With DFT-HSE06, we obtain for Fe substituting for Ga in β-gallium sesquioxide in C2/m (Ga site surrounded by 6 O atoms averaging 2.00 Å away, m$_{tot}$(q = 0) = 5 μB, m$_{tot}$(q = -1) = 4 μB) (remark: this level is far from its measurements) a mass-weighted displacement ΔQ between the charge states (0/-1) of 1.42 amu^½ Å and a largest displacement of an atom between the charge states (0/-1) of 0.14 Å.
Calculations on an As–Mg defect pair (As$_{\mathrm{Si}}$–Mg$_{\mathrm{Si}}$) in 4H-carborundum (4H polytype, charge +1, Cs symmetry, local vibrational mode: the 3rd highest of 4, mostly of atoms other than the defect's Mg, in a phonon gap) with HSE06 at r2SCAN's lattice (remark: its lab check passed, but had no case like this) yield a harmonic wavenumber of 651 cm-1.
Calculations on the gas-phase dissociative electron attachment e⁻ + SnMe3I → SnMe3 + I⁻ with r2SCAN-D4//ωB97X-D3(BJ) (remark: not checked against measurements) yield a thermochemical threshold energy at 0 K of 0.00 eV.
Calculations on the aqueous conversion of [Ta(C2O4)(OH)4]⁻ (distorted octahedral, singlet, ligand bound by 2 carboxyl O) to [Ta(C2O4)(OH)4(H2O)]⁻ (pentagonal bipyramidal, singlet, ligand bound by 2 carboxyl O) (balanced by liquid water; ligand, in any protonation state: oxalate) with r2SCAN-D4/SMD//B3LYP-D4 with no outer waters (remark: not checked against measurements) yield a standard Gibbs energy change at 25 °C of 26.1 kJ/mol.
With rev-vdW-DF2 on r2SCAN+rVV10 geometries, we obtain for one Xe atom in hydrogenated amorphous silicon carbide (SiC:H) with 42% H (modelled as Si40C44H60) (at one cell's bottleneck, in a ring of 14 Si and 11 C atoms, centred 1.14 Å from the nearest atom of the undisturbed glass, closest contact Xe to H 2.35 Å) (remark: not checked against measurements; the glass is a bond-switching model) a barrier to permeation (highest point of the easiest path through the glass, relative to the free gas) of 4.31 eV and a barrier to diffusion (highest point of the easiest path through the glass, relative to the lowest site) of 3.07 eV.
Calculations on wurtzite Al0.75Sc0.25N with Zn on 2.08% of the cation sites and Zr on 2.08% of the cation sites (stress-free, one quasi-random Al34Sc12ZrZnN48 cell) with DFT-PBEsol (remark: the same calculation in r2SCAN+rVV10 missed its lab check) yield an optical permittivity perpendicular to c of 5.34 and an optical permittivity along c of 5.61.
Calculations on a Ga atom (bonded to 4 O; 2.84 Å from the defect) at interstitial H (charge -1; as H on metal; nearest metals Zn at 1.7 Å, Zn at 1.7 Å, Ga at 2.8 Å, Ga at 3.0 Å and Ga at 3.4 Å) in amorphous multicomponent oxide with In, Ga and Zn cations in a mole ratio of 1:3:2 with LAK on r2SCAN geometries (remark: such values missed their lab check; a learned potential made the glass; usually not the lowest form at this charge) yield a quadrupole coupling C_Q of ⁷¹Ga of -17.0 MHz.
Calculations on gaseous ZnCl2(py) (name: dichloro(pyridine)zinc) with binary-encounter-Bethe (BEB) theory on Hartree-Fock orbitals with an ωB97M-V threshold (remark: not checked against measurements) yield a total electron-impact ionization cross section at 12 eV of 0.456 Å², a total electron-impact ionization cross section at 15 eV of 2.81 Å², a total electron-impact ionization cross section at 20 eV of 6.86 Å², a total electron-impact ionization cross section at 30 eV of 13.0 Å², a total electron-impact ionization cross section at 50 eV of 18.4 Å² and a total electron-impact ionization cross section at 70 eV of 19.8 Å².
Calculations on the (10-14) twin boundary in corundum Al2O3 with DFT-HSE06 (remark: not checked against measurements) yield a grain boundary energy of 1.942 J/m².
Calculations on the NH$_{3}$-aided aqueous reaction of water with the WO$_{3}$ model cluster WO$_{2}$(OH)-OWO$_{2}$OH that breaks the W–O bond (microsolvated by 3 additional H2O, c(etchant) = 1 mol/L, bond hydrolysis) with ωB97M-V/SMD//B3LYP-D4 (remark: this method missed its lab check; the change with temperature is unreliable; the metal has fewer neighbors than in many solids, so may react far more easily than its film; the metal may hold too few waters; ωB97M-V's barriers on metals are below measured ones; forms with a further bridge, which can be much lower, were left out) yield a Gibbs energy barrier at 80 °C (largest rise from the reactants or any minimum reached first) of 56.1 kJ/mol and a log10 of the Eyring rate per bond in s⁻¹ (80 °C, 1 mol/L of etchant) of 4.6.
Calculations on MoO2Cl2 adsorbed on a full inhibitor layer of butyltrihydroxysilane (bound by Si(nBu)(OH)3 + H* → SiC4H11O2* + H2O; 2.8 per nm²), less one molecule per cell, on amorphous SiO$_{2}$ with 4.1 OH/nm² (1.45 nm² supercell) with rev-vdW-DF2//r2SCAN+rVV10 (remark: not checked against measurements; one patch of a glass that a learned potential made; the slab has a lower form) yield a molecular adsorption energy (negative if bound) of -0.76 eV.
Calculations on the reaction C3H9OSi* + H2O → C3H10OSi + OH* at a full inhibitor layer of methoxytrimethylsilane (bound by SiMe3(OMe) + H* → SiC3H9* + CH4O; 2.5 per nm²) on amorphous HfO$_{2}$ with 6.7 OH/nm² (A = 1.19 nm², P = 10 Pa) with transition-state theory on optB88-vdW//r2SCAN+rVV10 (remark: r2SCAN+rVV10 missed its lab check on layers' densities and losses; one patch of a glass that a learned potential made) yield a log10 of the net rate per site in s⁻¹, ignoring competing reactions (150 °C) of -0.8, a log10 of the net rate per site in s⁻¹, ignoring competing reactions (250 °C) of -0.5, a log10 of the net rate per site in s⁻¹, ignoring competing reactions (350 °C) of -0.4 and a log10 of the net rate per site in s⁻¹, ignoring competing reactions (450 °C) of -0.3.
With rev-vdW-DF2, we obtain for Mo(CO)6(g) + 2/3 Si3H8(g) → MoSi2(s) + 6 CO(g) + 8/3 H2(g) (remark: this method missed its lab check, putting depositions too far uphill) an electronic reaction energy of 3.16 eV, a reaction free energy with each gas at 1 bar (200 °C) of -1.52 eV, a reaction free energy with each gas at 1 bar (300 °C) of -2.40 eV and a reaction free energy with each gas at 1 bar (400 °C) of -3.28 eV.
Calculations on gaseous Al(iBu)Cl2 (name: dichloro(isobutyl)aluminium) with ωB97M-V without VV10//ωB97X-D3(BJ) (remark: not checked against measurements) yield a mean static electronic polarizability of 15.1 Å³.
With HSE06 (relaxed in HSE06), we obtain for F_O in amorphous In-Ga oxide (In:Ga = 1:1) (O site originally coordinated by two Ga at 1.88 and 1.93 Å and one In at 2.17 Å) (remark: a learned potential made the glass; not checked against measurements; one site in one model; includes a lasting rearrangement of the glass) a transition level below conduction band (+1/-1) of -1.09 eV.
Calculations on the ledge along [1-10] on the (110)-oriented surface of molybdenum in Im-3m (one atomic layer in height, derived from (3 3 -2) without reconstruction, steps separated by terraces of width 4.7 Å) with r2SCAN+rVV10 on rescaled PBEsol geometries (remark: this method missed its lab check) yield a step formation energy per period of 798 meV and a step formation energy per length of 179.2 meV/Å.
With PBEsol ΔSCF on r2SCAN+rVV10 geometries, we obtain for a surface Al atom (bonded to 6 Ni and 3 Al, and to O of the adsorbate; 0.1 Å above the adsorbate-free surface's top heavy atom) beside reacted W(CO)6 (split into C5O5W (on Al and Ni) and CO (on Ni)) on bare NiAl(110) (coverage 1.08 per nm²) (remark: its lab check passed, but had no case like this; other products may be lower) a core-level Al 2p3/2 binding-energy shift (relative to the substrate's own line) of 0.48 eV.
With HSE06 (partly with r2SCAN force constants) + T-matrix and Boltzmann transport, we obtain for an interstitial Cu atom in zinc-blende boron nitride (charge state +1, free-carrier scattering neglected, defect concentration 1 × 10²⁰ cm⁻³) (remark: the same calculation in r2SCAN missed its lab check on dopants that give free carriers; the defect's scattering is probably a little low; may not be converged in the phonon mesh; from a small supercell, whose images affect the defect strongly) a lattice thermal conductivity at 300 K (with only the defect's force-constant change, as if it had no mass) of 256 W/(m K).
Calculations on a Hf–vacancy defect pair (Hf$_{\mathrm{In}}$–V$_{\mathrm{O}}$) in indium gallium zinc oxide in P2/m (ordered-cation model, In site coordinated by 6 O at 2.19 Å on average and O site by 3 In and 1 Zn at 2.12 Å on average, total magnetization 1 μB (q = +2) and 0 μB (q = +1), q = +2 in a metastable geometry) with DFT-r2SCAN (remark: one charge is never the lowest (negative U); the pair isn't bound at some charges) yield a mass-weighted displacement ΔQ between the charge states (+2/+1) of 6.09 amu^½ Å and a largest displacement of an atom between the charge states (+2/+1) of 0.64 Å.
With r2SCAN+rVV10, we obtain for the etch step (*Si)(*SiH)2SiH + HF(g) → (*Si)(*SiH)2SiF + H2(g) (HF replacing H) on Si(110), with one H on each top Si atom (1.25 nm² cell) (remark: this method missed its lab check on barriers) an activation barrier (from the adsorbed state) of 1.36 eV, a transition-state energy (relative to the separated reactants) of 1.23 eV and a reverse barrier (from the adsorbed products) of 2.26 eV.
Calculations on iridium monosilicide (111) in Pnma (outer planes as cut: Ir/Ir/Si/Ir at depths of 0.0/0.2/1.1/1.3 Å, axes: 5.6 × 3.3 × 6.3 Å) with r2SCAN+rVV10//rev-vdW-DF2 (remark: not checked against measurements) yield a work function of 4.98 eV. As measured, IrSi (Pnma) has a work function of 5.08 eV (photoemission in UHV).
Calculations on CH$_{3}$CH$_{2}$CH$_{2}$CH$_{2}$* on Ir(211) with RPBE//rev-vdW-DF2 (remark: the same calculation in rev-vdW-DF2 missed its lab check) yield a formation energy (against CH4(g) and H2(g)) of 2.75 eV.
With RPBE//rev-vdW-DF2, we obtain for CH$_{2}$CHCH$_{2}$O* on Rh(111) (remark: the same calculation in rev-vdW-DF2 missed its lab check) a formation energy (against CH4(g), H2O(g) and H2(g)) of 4.25 eV.
With r2SCAN ΔSCF on HSE06 geometries, we obtain for a Si atom (bonded to 3 O at 1.63 to 1.66 Å and 1 Si at 2.39 Å; 1.3 Å from the defect's centre; 2.5 Å into the amorphous SiO2 from the Si/SiO2 interface at the channel's lower face) at an O vacancy (charge 0; 2.2 Å into the amorphous SiO2 from the Si/SiO2 interface at the channel's lower face) in a stack of HfO$_{2}$-on-SiO$_{2}$ dielectric stack on the (001) surface of silicon (remark: atoms' shifts narrowly missed their lab check; one small model of the interface; the frozen core made Si's shifts 12% too large in test molecules) a core-level Si 2p binding-energy shift (relative to the same atom without the defect) of -0.70 eV.